1. Sc2YAlO6 (No. 148): SevenNet-0 (machine-learned potential) lowest ω_opt(Γ) (< 0 if imaginary) 142.2 1/cm
2. AsFI2 (No. 8): r2SCAN+D3(BJ) lowest ω_opt(Γ) (< 0 if imaginary) 22.27 1/cm
3. GeSeTe, two-dimensional (2D) nanosheet, ε_biax = +1% in plane: r2SCAN meta-GGA lowest ω_opt(Γ) (< 0 if imaginary) 63.59 1/cm
4. Li5RhO4 (C2/m): MACE-MPA-0 (machine-learned potential) lowest ω_opt(Γ) (< 0 if imaginary) 154.1 1/cm
5. Cd2PCl (R3m): r2SCAN meta-GGA lowest ω_opt(Γ) (< 0 if imaginary) 33.72 1/cm
6. HfPd8 (I4/mmm): DFT (PBEsol) lowest ω_opt(Γ) (< 0 if imaginary) 113.2 1/cm
7. layered perovskite Sr2TiO4, +0.5% isotropic strain within the (001) plane: DFT (PBEsol) lowest ω_opt(Γ) (< 0 if imaginary) 111.5 1/cm, average high-frequency dielectric constant 5.044, directionally averaged long-wavelength refractive index 2.246, optical birefringence (extraordinary minus ordinary) -0.064; vs experiment: unstrained Sr2TiO4 (I4/mmm): electronic permittivity 4.5 (powder, infrared reflectivity fit)
8. LuPt5As (No. 123): PET-OMat-S (machine-learned potential) lowest ω_opt(Γ) (< 0 if imaginary) 76.25 1/cm
9. Lu3CoO (No. 167): PET-OMat-S (machine-learned potential) lowest ω_opt(Γ) (< 0 if imaginary) 44.67 1/cm
10. As2InSe4Cl (C2/m): DFT (PBEsol) lowest ω_opt(Γ) (< 0 if imaginary) -45.82 1/cm
11. GeHf5N8 (No. 216): DFT (PBEsol) lowest ω_opt(Γ) (< 0 if imaginary) 61.37 1/cm, optical birefringence (extraordinary minus ordinary) 0.000
12. Nb2MoAu2 (I4/mmm): PET-MAD-S 1.6 (machine-learned potential) lowest ω_opt(Γ) (< 0 if imaginary) 83.78 1/cm
13. Ti3Ag3Au (Amm2): MACE-MPA-0 (machine-learned potential) lowest ω_opt(Γ) (< 0 if imaginary) 38.35 1/cm
14. Ba2CoLiN (No. 123): PET-OMat-S (machine-learned potential) lowest ω_opt(Γ) (< 0 if imaginary) 48.68 1/cm
15. ordered Mo0.5W0.5O3 (No. 99): PET-MAD-S 1.6 (machine-learned potential) lowest ω_opt(Γ) (< 0 if imaginary) -176.6 1/cm
16. Ba5Bi4 (No. 64): SevenNet-0+D3(BJ) (machine-learned potential) lowest ω_opt(Γ) (< 0 if imaginary) 23.17 1/cm
17. LuZrBi (No. 129): DFT (PBEsol) lowest ω_opt(Γ) (< 0 if imaginary) 54.63 1/cm
18. C12H14Ru (No. 19), P = 4.5 GPa: rVV10 lowest ω_opt(Γ) (< 0 if imaginary) 53.48 1/cm
19. CoAgSb6 (No. 148): PET-OMat-S (machine-learned potential) lowest ω_opt(Γ) (< 0 if imaginary) 35.47 1/cm
20. C2N4O4S3 (No. 15), P = 4.5 GPa: PET-OMAD-S+D3(BJ) (machine-learned potential) lowest ω_opt(Γ) (< 0 if imaginary) 81.38 1/cm
21. TiPdPb (F-43m): EAM (force field) lowest ω_opt(Γ) (< 0 if imaginary) 125.1 1/cm
22. AgScSiSe4 (No. 82): DFT (PBEsol) lowest ω_opt(Γ) (< 0 if imaginary) 41.47 1/cm, average high-frequency dielectric constant 8.233, directionally averaged long-wavelength refractive index 2.869
23. BeCo2Si (P4/mmm): HSE12s lowest ω_opt(Γ) (< 0 if imaginary) 215.7 1/cm
24. Co6Pd5Ni (No. 71): PET-OMat-S (machine-learned potential) (remark: doubtful: it relaxed to a cell whose proportions differ from the given one's by over 8%) lowest ω_opt(Γ) (< 0 if imaginary) 95.82 1/cm